Calculations on orthorhombic YRuAu intermetallic (Imma, #74) with DFT (r2SCAN) (remark: doubtful) yield a unit-cell edge length b of 5.561 Å and an average of the 6 shortest interatomic distances from the Au site of 2.758 Å.

With PET-OMat-S (machine-learned potential), we obtain for rhombohedral NiSrSb2O6 (R3, #146) a B0 of 61 GPa.

With hybrid DFT (HSE06), we obtain for RbKCdO2 (I4mm) a formation energy from the elements of -1.1 eV/atom.

With rVV10, we obtain for C2H6Se6 (P21/c) (-1% uniaxial strain along [010]) a theoretical direct gap Eg,dir of 0.378 eV.

Calculations on InB3Al4N8 (R3m) with PET-OMat-S (machine-learned potential) yield a volume of 9 Å^3/atom.

Calculations on trigonal CoPt2Cu2 intermetallic (P-3m1, #164) with EAM (force field) yield a volume of 13 Å^3/atom.

With optB88-vdW, we obtain for tetragonal sulfur (I4/mmm, #139) a density of states N(E) averaged over approximately EF ± 0.2 eV of 0.346 states/eV per atom and an average Fermi velocity of 8.334 10⁵ m/s.

With PET-MAD-S 1.6+D3(BJ) (machine-learned potential), we obtain for GaAl3BAs5 (R3m) (R3m order with 21% unlike pairs) an isotropic aggregate VS of 3.311 km s⁻¹ and an elastic-constant Debye temperature TD of 398.2 K.

Calculations on TiNbMn2 (P4/mmm) with DFT-PBEsol yield a net magnetic moment μ of 0.1 μB per atom.

Calculations on tetragonal MgLaAgSi2 (magnesium lanthanum silver silicide) (I-4m2, #119) with DFT (r2SCAN) yield a volume of 20 Å^3/atom.

With DFT-PBEsol, we obtain for orthorhombic La4RhAg3 intermetallic (Pmm2, #25) a density of states N(E) averaged over approximately EF ± 0.2 eV of 0.923 states/eV per atom.

Calculations on double perovskite MoMgBa2O6 with DFT-PBEsol yield a formation energy from the elements of -2.7 eV/atom.

With r2SCAN-L, we obtain for cubic K4Ta3NbO12 (potassium tantalum niobium oxide) (Im-3m, #229) (biaxially strained by -1% in the (111) plane) a theoretical band-gap energy of 2.1 eV.

Calculations on tetragonal Ni6CuAgGa4 intermetallic (I4/mmm, #139) with DFT-PBEsol (remark: without LO-TO splitting) yield a top zone-centre optical mode of 263 1/cm.

Calculations on ScNiBi2 (P4/nmm) with PET-OMat-S (machine-learned potential) yield a frequency of the lowest Γ-point optical mode (negative values denote imaginary frequencies) of -44.10 1/cm.

Calculations on Cu2ZnGeSTe3 (Amm2) with DFT (r2SCAN) yield a volume of 25 Å^3/atom.

With SCAN, we obtain for tetragonal CaAg2SnSe4 (calcium silver tin selenide) (I-42m, #121) (remark: doubtful: it includes the strain energy of another functional's geometry) a formation energy from the elements of -0.7 eV/atom.

With MS1, we obtain for orthorhombic C7H13Cl2N (P2_12_12_1, #19) (under an applied pressure of 2 GPa) a theoretical band-gap energy of 5.7 eV.

Calculations on InAl3Te4 (P63mc) with rev-vdW-DF2 yield a 50th-percentile optical transition energy of 3.862 eV and a hole effective mass (harmonic mean over directions) of 0.277 m₀.

With hybrid DFT (HSE06), we obtain for Cu2GeS3 (Imm2) (remark: doubtful) a theoretical band-gap energy of 0.7 eV. Experimentally, Cu2GeS3 (Cc) has a band gap of 1.59 eV (exciton photoluminescence).

With DFT (r2SCAN), we obtain for monoclinic HfTi3S8 (hafnium titanium sulfide) (C2/m, #12) a volume of 20 Å^3/atom.

With DFT-PBEsol, we obtain for trigonal Zr6C2N (P-31m, #162) a formation energy from the elements of -0.9 eV/atom.

Calculations on TiMnAu6 (C2/m) with PET-OMat-S (machine-learned potential) yield a frequency of the lowest Γ-point optical mode (negative values denote imaginary frequencies) of 47.95 1/cm.

With hybrid DFT (HSE06), we obtain for trigonal MgCdZn4Se6 (magnesium cadmium zinc selenide) (P3m1, #156) a theoretical band-gap energy of 2.0 eV.